Sc3BO6 (Cmc21), (021) surface / r2SCAN / surface energy 1.07 J/m²
tetragonal Ti2WGa (P4/mmm, No. 123) / r2SCAN / volume 15.8 Å³ per atom
monoclinic Mg2CdTe3 (Cc, No. 9) / r2SCAN+rVV10 / bulk modulus 40 GPa
cubic PtP3 (Im-3, No. 204) / Eliashberg theory (on r2SCAN's linear response, with PBEsol's spin-orbit correction) / coherence length without defects in r2SCAN, with any correction for spin-orbit coupling 36 nm / product of λ and the phonons' mean square energy in r2SCAN, with any correction for spin-orbit coupling 870 meV² / logarithmic mean energy of the phonons that couple in r2SCAN, with any correction for spin-orbit coupling 28.7 meV
orthorhombic NaLu2F7 (Cmm2, No. 35) / r2SCAN / net moment 0.00 μB per atom
monoclinic LaAsP (P2_1/c, No. 14) / r2SCAN+rVV10 / energy of formation -1.25 eV per atom
cubic ScN / r2SCAN / volume 11.4 Å³ per atom [measured: volume 10.94 Å³/atom (diffraction)]
tetragonal ordered CdSe0.5S0.5 (P-4m2, No. 115) / harmonic phonons in HSE06 (as a correction to r2SCAN's) / mean phonon frequency by HSE06 147 cm⁻¹ / zero-point energy by HSE06 27.3 meV per atom / lowest frequency by HSE06 among the waves that double the primitive cell (negative if imaginary) 38.9 cm⁻¹ / top of the phonon spectrum by HSE06 284 cm⁻¹